PBE+D3(BJ) gives hexagonal AlBN₂ in #187 a unit cell dimension a of 2.868 angstrom, a cell length c of 6.828 angstrom, a ρ_calc of 2.246 g/cm^3 and an average distance from each atom to its closest neighbor of 1.656 angstrom. DFT (PBEsol) predicts that pyrite-type osmium diselenide (-2.4% biaxial strain in the (001) plane) has a ρ_calc of 11.44 g/cm^3, an average distance from each atom to its closest neighbor of 2.426 angstrom, a smallest first-neighbour distance of osmium of 2.426 angstrom, a longest Os bond length in the first coordination shell of 2.461 angstrom and a (001) out-of-plane strain of 1.090 %. PET-OMat-S (machine-learned potential) gives trigonal C₅PtSi₅Sn in #156 (+2.4% uniaxial strain along [1-100]) an elastic strain energy of 6.225 meV/atom and a uniaxial stress (tension positive) of 6.569 GPa. rev-vdW-DF2 predicts that trigonal MoSeTe₃W in #156 (at 3 GPa) (remark: without LO-TO splitting) has a highest optical phonon frequency at Γ of 315 cm-1. PET-MAD-S 1.6+D3(BJ) (machine-learned potential) predicts that orthorhombic Cl₂Li₅PS₄ in #38 has a V/N of 17.9 Å³/atom. DFT (PBEsol) predicts that tetragonal Al₂GaN₃ in #139 has a Debye temperature from elastic constants of 972.3 K. DFT (PBE) gives Co2NI in P-4m2 a formation energy per atom of 0.50 eV/atom. DFT (PBE) predicts that wurtzite aluminium antimonide (remark: doubtful) has a mean high-frequency relative permittivity of 11.76. As measured, AlSb (F-43m) has an electronic permittivity of 10.24. MACE-MPA-0 (machine-learned potential) predicts that hexagonal NbO₈Ti₃ in #186 has an energy relative to the C2/m phase of 40.31 meV/atom. DFT (PBE) predicts that CoNi3Si4 in R3 has a unit cell dimension a of 6.360 angstrom, a cell length c of 7.726 angstrom, a ρ_calc of 6.393 g/cm^3, an average distance from each atom to its closest neighbor of 2.352 angstrom, a smallest first-neighbour distance of nickel of 2.363 angstrom and a longest Ni bond length in the first coordination shell of 2.778 angstrom. MACE-MPA-0 (machine-learned potential) gives tetragonal Fe₂Ni₃Pt₃ in #115 a C44 of 112.4 GPa, a ν_VRH of 0.320, a longitudinal wave velocity of the polycrystalline aggregate of 4.951 km/s, a transverse sound velocity vt of the polycrystalline aggregate of 2.550 km/s and a Debye temperature from elastic constants of 359.5 K. DFT-LDA gives elemental silicon clathrate VIII (+1.2% uniaxial strain along [001]) a computed Eg (direct) of 1.255 eV. When unstrained Si (Fd-3m) is measured, the smallest direct gap is 3.5 eV (single crystal, approximate).